DFT results

With PBEsol, we obtain for rock-salt LaSb (Fm-3m) (-1% biaxial strain in the (001) plane) a density of 6.562 g/cc, an average nearest-neighbour interatomic distance of 3.194 Å, a d_min(La–first shell) of 3.194 Å, a longest La–neighbour distance in the first coordination sphere of 3.233 Å and an out-of-plane strain ε⊥ for the (001) orientation of 0.197 %.
Measurements on GaN (F-43m) find a density of 6.095 g/cm³ (zincblende) and a = 4.5 Å (zincblende, 298 K). With PBEsol, we obtain for zinc-blende GaN (F-43m, No. 216) a density of 6.106 g/cc, an average nearest-neighbour interatomic distance of 1.948 Å, a lattice parameter a of 4.499 Å and a mean bond length between the Ga site and its 4 nearest neighbours of 1.948 Å.
With PBEsol, we obtain for hexagonal Li3P ((11-20) in-plane biaxial strain of +1.5%, no out-of-plane cell relaxation) an average nearest-neighbour interatomic distance of 2.484 Å, a d_min(P–first shell) of 2.438 Å and a longest P–neighbour distance in the first coordination sphere of 2.784 Å.
Measurements on unstrained CdS (F-43m) find a volume of 24.81 Å³/atom (diffraction). With PBE, we obtain for zinc-blende CdS (F-43m, No. 216) (under biaxial strain of +4.5% in the (001) plane) a volume per atom of 26.4 Å3/atom.
Experimentally, SiC (F-43m) has a bulk modulus of 220 GPa (β). With PBEsol, we obtain for 3C-SiC (F-43m, No. 216) a bulk modulus B of 222 GPa.
With PBEsol, we obtain for ordered HgSe0.5Te0.5 (R3m, No. 160) a calculated band gap Eg of 0.00 eV.
With LDA, we obtain for In3BP4 (P-43m) (remark: doubtful) a reciprocal of the direction-averaged inverse hole effective mass of 0.468 m₀.
With PBEsol, we obtain for ordered Sc0.5Al0.5N (P3m1, No. 156) (under biaxial strain of +1.2% in the (0001) plane) (remark: without LO-TO splitting) an ω_max(Γ) of 648 cm-1.